Computed values

Calculations on KLaHf2O6 (potassium lanthanum hafnium oxide) [Amm2] with LDA (remark: doubtful: it includes the strain energy of another functional's geometry) yield a formation energy of -3.69 eV/atom.
Calculations on AlB2N2P [Amm2] with rVV10 yield an electron effective mass of 0.42 m_e.
With PBEsol, we obtain for ordered Sn0.25Si0.5Ge0.25Se2 [P2] a density of 4.088 g/cm³, a mean distance to the nearest neighbour of 2.331 Å, a lattice constant a of 6.174 Å, a lattice constant b of 9.411 Å, a lattice constant c of 6.218 Å and a β of the conventional cell of 98.73 °.
With HSE06@PBE, we obtain for ordered Ta0.5Nb0.5SbO5 [Pm] a theoretical smallest direct gap of 3.347 eV.
With r²SCAN, we obtain for InBSb2 [R3m] (at 1.5 gigapascals) (remark: doubtful) a mean Fermi velocity of 4.367 10⁵ m/s.
Calculations on RuNi intermetallic [P4/mmm] with BLYP yield a theoretical band gap of 0.00 eV.
Calculations on W3MoS8 [P-6m2] with r2SCAN+D3(BJ)-ATM+SOC yield an electron effective mass of 0.65 m_e.
With PBEsol, we obtain for Mo5As4 (molybdenum arsenide) [I4/m] a lattice constant a of 9.572 Å, a lattice constant c of 3.246 Å, a density of 8.704 g/cm³, a mean distance to the nearest neighbour of 2.512 Å, a shortest distance from Mo to its first shell of neighbours of 2.479 Å and a longest distance from Mo to its first shell of neighbours of 2.795 Å. Experimentally, it has a = 9.595, c = 3.284 Å (powder, X-ray diffraction).